DFT results

[r2SCAN meta-GGA] Cu2ZnSnS4 [Pm]: atomic volume = 19.3 Å^3/atom; vs lab value: Cu2ZnSnS4 (I-4): volume = 20.02 Å³/atom (293 K, diffraction)
[r2SCAN meta-GGA] KVO₃ (potassium vanadium trioxide) [Cmcm, no. 63]: atomic volume = 17.6 Å^3/atom; vs lab value: KVO3 (Pbcm): volume = 15.87 Å³/atom (diffraction)
[r²SCAN+U] Rb₂MnBr₄ [I4/mmm, no. 139]: atomic volume = 35.0 Å^3/atom
[DFT (PBE)] Pd3Sn2 [Pnma]: atomic volume = 18.8 Å^3/atom
[r2SCAN meta-GGA] LaCoIn₅ [P4/mmm, no. 123]: atomic volume = 23.6 Å^3/atom
[r²SCAN+U] Lu₂MnCrO₇ [P4₁, no. 76]: atomic volume = 10.8 Å^3/atom
[r²SCAN+rVV10] NbSiAs [P4/nmm, no. 129]: atomic volume = 16.1 Å^3/atom; vs lab value: volume = 16.04 Å³/atom (diffraction)
[HSE06 hybrid DFT] Ni2In-type strontium difluoride: atomic volume = 14.4 Å^3/atom; vs lab value: SrF2 (Fm-3m): volume = 16.26 Å³/atom (diffraction)
[HSE06 hybrid DFT] Cs₂WO₄ (caesium tungstate) [C2/m, no. 12]: atomic volume = 24.1 Å^3/atom
[r2SCAN meta-GGA] W₆FeP₂ [P-4m2, no. 115], spin-paired calculation: atomic volume = 14.6 Å^3/atom
[HSE06+D3] LiAuS [Fddd]: atomic volume = 17.7 Å^3/atom; vs lab value: volume = 18.69 Å³/atom (153 K, diffraction)
[r2SCAN meta-GGA] Cs₃Al₂F₉ [R-3m, no. 166]: atomic volume = 16.2 Å^3/atom; vs lab value: Cs3Al2F9 (P63/mmc): volume = 17.80 Å³/atom (295 K, diffraction)